compound & space group & system & functional & remark & work function [eV] & experiment \\
\hline
CaPd2As2 & - & (100) film, about 9 Å thick (on the ordered crystal's own axes) & r2SCAN & - & 4.15 & - \\
Bi$_2$Sb$_2$SeTe$_2$S$_3$ & - & Si on the Sb site (3-fold site) in a sheet, 12.5% Si-doped & PBEsol+D3 & - & 4.76 & - \\
CoNi$_3$B$_2$ & Fmm2 & (110) surface plane, 5.4 Å thick layer & PBEsol & - & 4.94 & - \\
Li2PdIn & F-43m & (110) surface, 8.9 Å film & LDA & - & 3.89 & - \\
Li$_2$GaPTe & P4/mmm & (110) surface plane, 5.0 Å thick layer & LDA & - & 5.19 & - \\
ZrCd$_2$ & I4/mmm & (110) surface plane, 11.0 Å thick layer & PBEsol & - & 4.00 & - \\
3R-TaS2 & R3m & sheet, 1 layer & optB88-vdW & - & 6.22 & TaS2 (P63/mmc): work function 5.6 eV \\
GeSb$_2$Se$_2$Te$_2$ & R3m & free-standing 2D crystal, 2 ML & rVV10 & doubtful & 5.94 & - \\